Crystal, Space group, System, Functional, Remark, Result, measured
MgCdZn2S4 (magnesium cadmium zinc sulfide), P3m1, -, MACE-MPA-0 (machine-learned potential), without LO-TO splitting, highest Γ-point phonon frequency 346 cm^-1, -
NaCl-type LiBr, -, at 6 GPa, PBE+D4, -, computed E_gap 5.67 eV, "LiBr (NaCl structure, Fm-3m) at ambient pressure: band gap = 7.95 eV"
ZrSi3C2Ge2, P3m1, -, MACE-MPA-0 (machine-learned potential), -, lowest zone-center optical phonon frequency (negative if imaginary) 33.59 cm^-1, -
MoFeGe, P-62m, -, r2SCAN, not the ground state, computed E_gap 0.00 eV, -
MgC12 (magnesium carbide), -, sheet, rev-vdW-DF2, doubtful, work function φ 4.32 eV, -
Co2PtNiSi4 (cobalt platinum nickel silicide), Pm, +2% biaxial strain in the (010) plane, PBE, -, electronic DOS in a window of about ±0.2 eV centered on the Fermi energy 0.334 states/eV per atom, -
Ni-Ag-Sn compound Ni3Ag3Sn2, Pmm2, -, SevenNet-0 (machine-learned potential), -, G_VRH 19.19 GPa; Young's modulus (Voigt–Reuss–Hill average) 54.06 GPa, -
Sr2HfRuO6 (strontium hafnium ruthenium oxide), C2/m, -, MACE-MPA-0 (machine-learned potential), -, G_VRH 53.47 GPa; Young's modulus (Voigt–Reuss–Hill average) 144.0 GPa; VRH Poisson's ratio 0.347; longitudinal sound velocity v_l (polycrystalline) 5.754 km s⁻¹; transverse sound velocity v_t of the polycrystalline aggregate 2.785 km s⁻¹; Debye temperature Θ_D from the average sound velocity 393.6 K, -
rock-salt NaBr, Fm-3m, +1.5% biaxial strain in the (111) plane, PBE+SOC, -, cell volume per atom 27.9 A^3/atom, "unstrained NaBr (Fm-3m): volume = 26.65 Å³/atom (305 K, diffraction)"
Pb4BeS4Se, Cm, -, PBE, -, computed E_gap 1.05 eV, -
spinel HgCr2S4, -, -, r2SCAN, doubtful: it includes the strain energy of another functional's geometry, formation energy per atom -0.83 eV atom⁻¹, -
AlB7P8, P-6m2, -, PBE+D3(BJ), -, formation energy per atom 0.15 eV atom⁻¹, -
PtSnSe4 (platinum tin selenide), P-3m1, -, PBE+D3(BJ), -, formation energy per atom -0.36 eV atom⁻¹, -
Sr2NbSnO6 (strontium niobium tin oxide), I4/m, -, PBEsol, -, cell volume per atom 13.7 A^3/atom, -
In3BN4, Cm, -, GFN1-xTB (tight binding), without LO-TO splitting, highest Γ-point phonon frequency 867 cm^-1, -
zinc-blende GaSb, F-43m, -, PBE, -, cell volume per atom 30.0 A^3/atom, -